Relaxed structures from a DFT study of Ir on Al's site in AlSb (F-43m)

They can include metastable forms and reference structures, such as a clean host or a free molecule. Learned potentials proposed many of the starting structures, and made any amorphous part.

A periodic cell (Al26IrSb27, charge -4), relaxed in DD-RSH-CAM with forces of up to 0.14 eV/Å left:
54
Lattice="9.2372 0 -9.2372 0 9.2372 -9.2372 9.2372 9.2372 0" pbc="T T T"
Al 12.242 12.238 -18.404
Al 15.481 15.482 -18.348
Sb 17.104 17.15 -17.108
Sb 10.695 10.694 -16.981
Sb 13.846 13.851 -16.984
Al 18.355 15.486 -15.489
Al 15.466 18.414 -15.465
Al 12.266 9.315 -15.431
Al 9.325 12.269 -15.409
Al 15.359 12.335 -15.377
Al 12.332 15.35 -15.406
Sb 10.763 7.69 -13.897
Sb 13.864 10.743 -13.856
Sb 7.68 10.799 -13.864
Sb 10.771 13.865 -13.857
Sb 16.958 13.867 -13.869
Sb 13.91 16.902 -13.908
Al 12.298 6.187 -12.291
Al 9.241 9.241 -12.341
Al 15.449 9.327 -12.258
Al 6.169 12.337 -12.276
Al 12.348 12.324 -12.348
Al 18.387 12.254 -12.287
Al 15.405 15.359 -12.332
Al 9.343 15.461 -12.268
Al 12.331 18.388 -12.346
Sb 10.773 4.572 -10.792
Sb 7.699 7.695 -10.776
Sb 13.906 7.697 -10.764
Sb 4.579 10.777 -10.792
Sb 10.782 10.796 -10.78
Sb 7.702 13.941 -10.77
Sb 13.868 13.862 -10.77
Sb 17.03 10.685 -10.696
Sb 10.738 17.06 -10.746
Al 15.437 12.266 -9.338
Al 12.27 15.457 -9.349
Al 9.239 6.114 -9.239
Al 6.13 9.24 -9.238
Al 12.346 9.239 -9.241
Al 9.237 12.368 -9.24
Sb 7.695 4.571 -7.69
Sb 4.575 7.7 -7.703
Sb 10.778 7.692 -7.7
Sb 7.693 10.794 -7.698
Sb 13.879 10.803 -7.694
Sb 10.775 13.938 -7.707
Al 6.181 6.186 -6.176
Al 12.293 12.342 -6.179
Al 9.238 9.24 -6.137
Sb 4.62 4.643 -4.615
Sb 7.706 7.706 -4.576
Sb 10.793 10.786 -4.599
Ir 0.11 0.08 -0.077

A periodic cell (Al26IrSb27, net moment 2 μB), relaxed in DD-RSH-CAM:
54
Lattice="9.2372 0 -9.2372 0 9.2372 -9.2372 9.2372 9.2372 0" pbc="T T T"
Sb 10.715 10.726 -16.986
Sb 17.031 16.912 -17.018
Sb 13.85 13.863 -16.935
Al 12.295 9.271 -15.412
Al 15.386 12.319 -15.391
Sb 10.79 7.705 -13.862
Sb 7.715 10.783 -13.862
Sb 13.854 10.776 -13.858
Sb 10.779 13.862 -13.859
Sb 16.926 13.864 -13.853
Sb 13.855 16.968 -13.857
Al 9.23 3.092 -12.299
Al 6.156 6.173 -12.315
Al 12.324 6.167 -12.315
Al 9.247 9.235 -12.321
Al 15.411 9.27 -12.303
Al 6.148 12.297 -12.323
Al 12.322 12.318 -12.324
Sb 10.778 4.634 -10.775
Sb 7.698 7.711 -10.776
Sb 13.869 7.708 -10.783
Sb 4.608 10.78 -10.759
Sb 10.785 10.779 -10.78
Sb 7.692 13.825 -10.783
Sb 13.858 13.863 -10.781
Sb 16.987 10.737 -10.737
Sb 10.682 16.914 -10.689
Al 6.182 3.086 -9.244
Al 12.289 3.078 -9.226
Al 3.077 6.148 -9.206
Al 9.237 6.168 -9.235
Al 6.151 9.233 -9.228
Al 12.325 9.236 -9.241
Al 9.24 12.302 -9.233
Sb 7.699 4.632 -7.694
Sb 4.608 7.706 -7.684
Sb 10.778 7.71 -7.697
Sb 7.691 10.778 -7.691
Sb 13.871 10.782 -7.711
Sb 10.789 13.825 -7.685
Al 6.212 0.021 -6.205
Al 9.249 3.082 -6.178
Al 0.031 6.143 -6.153
Al 6.157 6.167 -6.153
Al 12.317 6.169 -6.157
Al 9.232 9.236 -6.151
Al 3.094 3.059 -6.144
Sb 4.621 4.619 -4.616
Sb 7.69 7.707 -4.608
Sb 10.762 10.783 -4.607
Al 9.211 6.143 -3.08
Al 3.027 0.02 -3.027
Al 6.163 6.147 -0.025
Ir 9.227 9.227 -0.008

A periodic cell (Al26IrSb27, charge -2), relaxed in DD-RSH-CAM:
54
Lattice="9.2372 0 -9.2372 0 9.2372 -9.2372 9.2372 9.2372 0" pbc="T T T"
Al 12.28 12.316 -18.384
Sb 17.166 16.957 -17.101
Sb 10.752 10.729 -16.928
Sb 13.867 13.892 -16.928
Al 6.292 9.209 -15.498
Al 12.3 9.289 -15.398
Al 9.318 12.329 -15.412
Al 15.376 12.332 -15.37
Al 12.348 15.424 -15.37
Sb 10.796 7.686 -13.865
Sb 7.727 10.793 -13.879
Sb 16.925 13.894 -13.852
Sb 13.862 10.765 -13.848
Sb 10.796 13.891 -13.846
Sb 13.86 17.035 -13.85
Al 12.324 6.164 -12.287
Al 9.254 9.236 -12.332
Al 15.429 9.293 -12.296
Al 6.152 12.278 -12.312
Al 12.345 12.332 -12.329
Al 18.408 12.333 -12.288
Al 9.262 15.398 -12.274
Al 15.373 15.427 -12.329
Al 12.199 18.448 -12.195
Sb 10.778 4.611 -10.762
Sb 7.695 7.718 -10.772
Sb 13.908 7.694 -10.771
Sb 16.98 10.729 -10.769
Sb 10.8 10.781 -10.78
Sb 7.69 13.831 -10.784
Sb 13.857 13.892 -10.77
Sb 4.578 10.788 -10.745
Sb 10.568 16.958 -10.586
Al 15.446 12.316 -9.313
Al 12.263 15.409 -9.251
Ir 9.245 0.139 -9.228
Al 9.242 6.165 -9.23
Al 6.13 9.235 -9.218
Al 12.357 9.236 -9.24
Al 9.246 12.312 -9.229
Al 6.23 15.414 -9.199
Sb 7.709 4.609 -7.698
Sb 4.587 7.689 -7.682
Sb 10.79 7.718 -7.689
Sb 7.687 10.783 -7.681
Sb 13.915 10.785 -7.714
Sb 10.805 13.823 -7.668
Al 6.173 6.164 -6.164
Al 9.235 15.393 -6.18
Al 9.232 9.237 -6.129
Al 12.343 12.27 -6.141
Sb 4.627 4.617 -4.611
Sb 7.699 7.69 -4.587
Sb 10.759 10.79 -4.577

A periodic cell (Al26IrSb27, charge -2), relaxed in DD-RSH-CAM:
54
Lattice="9.2372 0 -9.2372 0 9.2372 -9.2372 9.2372 9.2372 0" pbc="T T T"
Al 12.291 12.304 -18.394
Al 15.463 15.424 -18.427
Sb 17.112 17.003 -17.07
Sb 10.783 10.721 -16.906
Sb 13.867 13.886 -16.932
Al 15.494 18.438 -15.465
Al 12.319 9.273 -15.381
Al 9.309 12.311 -15.405
Al 15.384 12.334 -15.375
Al 12.343 15.414 -15.373
Al 18.457 15.416 -15.425
Sb 10.792 7.686 -13.859
Sb 7.716 10.787 -13.871
Sb 16.935 13.888 -13.853
Sb 13.861 10.777 -13.85
Sb 10.788 13.885 -13.845
Sb 13.861 17.002 -13.849
Al 6.144 6.181 -12.324
Al 12.322 6.159 -12.288
Al 9.253 9.237 -12.327
Al 15.405 9.273 -12.317
Al 6.157 12.286 -12.306
Al 12.339 12.334 -12.324
Al 18.418 12.315 -12.292
Al 9.275 15.416 -12.269
Al 12.234 18.439 -12.228
Sb 10.778 4.603 -10.761
Sb 7.699 7.715 -10.769
Sb 13.897 7.691 -10.768
Sb 16.943 10.717 -10.791
Sb 4.585 10.783 -10.756
Sb 10.798 10.78 -10.776
Sb 7.695 13.846 -10.78
Sb 13.857 13.887 -10.767
Sb 10.616 17.001 -10.625
Al 15.435 12.306 -9.301
Al 12.265 15.423 -9.262
Ir 9.246 0.174 -9.23
Al 9.244 6.161 -9.229
Al 6.135 9.237 -9.221
Al 12.355 9.237 -9.236
Al 9.245 12.317 -9.228
Sb 7.712 4.603 -7.697
Sb 4.596 7.689 -7.686
Sb 10.79 7.715 -7.689
Sb 7.691 10.78 -7.682
Sb 13.906 10.783 -7.702
Sb 10.799 13.841 -7.673
Al 6.172 6.159 -6.165
Al 3.101 3.047 -6.147
Al 9.237 9.238 -6.13
Sb 4.628 4.616 -4.608
Sb 7.701 7.687 -4.596
Sb 10.773 10.787 -4.585

A periodic cell (Al26IrSb27, charge -1, net moment 3 μB), relaxed in DD-RSH-CAM:
54
Lattice="9.2372 0 -9.2372 0 9.2372 -9.2372 9.2372 9.2372 0" pbc="T T T"
Al 12.287 12.287 -18.448
Al 15.402 15.409 -18.444
Sb 10.714 10.719 -16.99
Sb 16.957 16.966 -16.955
Sb 13.845 13.845 -16.94
Al 12.287 9.271 -15.417
Al 9.258 12.285 -15.416
Al 15.383 12.315 -15.381
Al 12.314 15.379 -15.389
Al 18.448 15.411 -15.399
Al 15.402 18.461 -15.397
Sb 10.776 7.702 -13.862
Sb 7.691 10.784 -13.855
Sb 13.851 10.762 -13.852
Sb 10.765 13.844 -13.859
Sb 16.941 13.847 -13.845
Sb 13.852 16.93 -13.849
Al 12.311 6.168 -12.306
Al 9.235 9.236 -12.32
Al 15.415 9.271 -12.286
Al 6.163 12.324 -12.302
Al 12.322 12.315 -12.322
Al 18.451 12.29 -12.285
Al 9.263 15.408 -12.301
Al 15.394 15.382 -12.311
Al 12.306 18.463 -12.301
Sb 10.776 4.613 -10.773
Sb 7.698 7.695 -10.772
Sb 13.864 7.703 -10.771
Sb 4.614 10.781 -10.772
Sb 10.776 10.778 -10.773
Sb 13.86 13.846 -10.765
Sb 7.698 13.876 -10.768
Sb 16.985 10.724 -10.717
Sb 10.749 16.966 -10.746
Al 15.415 12.289 -9.25
Al 12.305 15.409 -9.255
Al 9.231 6.142 -9.228
Al 6.152 9.233 -9.23
Al 12.322 9.237 -9.229
Al 9.238 12.325 -9.232
Ir 9.23 18.429 -9.237
Sb 7.69 4.606 -7.686
Sb 4.604 7.702 -7.69
Sb 10.776 7.695 -7.693
Sb 7.696 10.781 -7.691
Sb 13.858 10.783 -7.685
Sb 10.773 13.875 -7.691
Al 3.07 3.086 -6.155
Al 6.163 6.17 -6.155
Al 9.235 9.233 -6.145
Sb 4.619 4.628 -4.614
Sb 7.695 7.703 -4.596
Sb 10.775 10.782 -4.607
